Computed values

Calculations on monoclinic Zn-In-Ga compound ZnInGa (001) (C2/m) (6.0 Å thick) with rev-vdW-DF2 yield a calculated band gap of 0.00 eV.
Calculations on a P(O) center (next to 1 Nb and 2 Sc) in monoclinic wolframite ScNbO4 (1/16 substitution) with DFT (r2SCAN) yield a net spin moment of the cell of 1 μB and a largest spin moment on one atom of 0.409 μB.
Calculations on orthorhombic potassium gold zirconium sulfide (K2Au2ZrS4) (C222) with DFT-PBEsol yield a lattice constant a of 5.903 Å, a lattice constant b of 12.85 Å, a lattice constant c of 5.894 Å, a density of 5.138 g/cm³, a mean distance to the nearest neighbour of 2.662 Å and a mean distance from Au to its 4 nearest neighbours of 2.528 Å.
Calculations on a 2D form of rhombohedral GeBiGaTe4 (R3m) (1 layer thick) with r2SCAN+rVV10 (remark: doubtful) yield an electron affinity of 4.80 eV.
Calculations on aluminum antimonide (AlSb) with hybrid DFT (HSE06) yield a calculated band gap of 1.77 eV. Experiment gives it a band gap of 1.6 eV.
Calculations on a Te(S) center (4-fold site) in trigonal silver aluminum sulfide (AgAlS2) (P3m1) (2.78% Te doping) with rSCAN yield a calculated widest gap near the Fermi level of 1.906 eV and a calculated gap between filled and empty levels of 1.906 eV. When undoped AgAlS2 (chalcopyrite, I-42d) is measured, the band gap is 3.13 eV.
Calculations on hexagonal Ta-Pd-Al compound Ta2PdAl3 (10-10) (P63/mmc) (8.9 Å thick) with DFT (r2SCAN) yield a work function of 4.17 eV.
With MACE-MPA-0 (machine-learned potential), we obtain for a S(Se) center in tetragonal Al2GeSe (I-42d) (1/10 substitution) a substitution energy of -0.30 eV.
With SevenNet-0 (machine-learned potential), we obtain for a neutral Va(Ni) center in tetragonal Co-Pt-Ni compound CoPtNi2 (P4/mmm) (supercell size: 32 atoms, reference: pure elements) a formation energy of 1.01 eV.
Calculations on Te substituting for Se (site 5 of 5) in HfPt2SSe5 (P3m1) (1 in 20) with r2SCAN+D3(BJ) yield a substitution energy of 0.96 eV.
With OFR2, we obtain for NbMoW2 (Imm2) a volume of 16.1 Å³/atom.
Calculations on the (001) surface of Cr2ZrS4 (C2/m) (5.4 Å film) with hybrid DFT (HSE06) (remark: doubtful: it includes the strain energy of another functional's geometry) yield a surface energy of 0.48 J/m2.